Computed values

* MoPt₃Al₂ in P4/mmm, lattice parameters set to MoRh₃Al₂ values: DFT-HSE06 calculated band gap E_g 0.00 eV
* SrB2Te4 in Cccm: DFT-PBEsol calculated band gap E_g 0.18 eV
* Ga2Al2PBi3 in R3m, on the lattice of Ga2Al2PSb3: DFT-HSE06 calculated band gap E_g 0.00 eV
* Mg₂Al₃InO₈ in Cm, lattice parameters set to Mg₂Al₃GaO₈ values: DFT-HSE06 calculated band gap E_g 5.69 eV
* Si2C3 in I-4m2, at 10 GPa: GFN1-xTB (tight binding) calculated band gap E_g 1.70 eV
* BaSrPb₄Te₆ in C2/m, -2.4% [010] uniaxial strain: optB88-vdW calculated band gap E_g 1.34 eV
* W₃TiC₄ in Pmm2: DFT-PBEsol calculated band gap E_g 0.00 eV
* CsAgTe in P6₃/mmc: HSEsol calculated band gap E_g 1.38 eV
* Ta₂WTiC₂ in Pm: DFT-HSE06 calculated band gap E_g 0.00 eV
* Mg3Cd3Se2Te4 in P3m1: RS-DDH calculated band gap E_g 1.96 eV
* Zr₂RhAu in P4/mmm: DFT-HSE06 calculated band gap E_g 0.00 eV
* CaLa₂Pt₃ in P4/mmm: HISS calculated band gap E_g 0.00 eV
* Sc3InN4 in Pm-3m, at 6 GPa: GW (G0W0@HSE06) calculated band gap E_g 1.19 eV
* zinc blende magnesium telluride: DFT-HSE06 calculated band gap E_g 3.24 eV [experiment: band gap 3.6 eV]
* trilithium nitride in Pm3̄m, uniaxial [001] strain of +2%, laterally clamped: DFT-PBEsol calculated band gap E_g 0.79 eV [experiment: unstrained Li3N (P6/mmm): band gap 2.2 eV (300 K)]
* NbZrTa₂N₄ in Pmm2, lattice parameters set to HfZrTa₂N₄ values: AM05 calculated band gap E_g 0.00 eV
* Hf2ZrS6 in P-31m: HSEsol calculated band gap E_g 1.67 eV
* Ge₂Zn₃O₅ in Cm: r2SCAN+rVV10 calculated band gap E_g 2.38 eV
* GaAl₂B₂P₅ in Imm2: DFT-HSE06 calculated band gap E_g 1.19 eV
* Cu₂Au in Cmcm: vdW-DF3-opt1 calculated band gap E_g 0.00 eV
* orthorhombic ferrous disulfide: DFT-HSE06 calculated band gap E_g 2.32 eV
* 4H-zinc monosulfide, (0001) plane strained biaxially by +2.4%: mBEEF calculated band gap E_g 2.90 eV [experiment: unstrained ZnS (4H, P63mc): band gap 3.85 eV]
* Cs2KLa3Te6 in C2/m, on the lattice of Cs2KAc3Te6: TASK calculated band gap E_g 3.14 eV
* HfSn₂S₃Se₃ in R3: DFT-r2SCAN calculated band gap E_g 0.73 eV